MgP4O11 (P21/c): calculated and measured properties

Volume. Calculations give 13.03 Å³/atom with r2SCAN. Measurements give 12.92 Å³/atom (diffraction).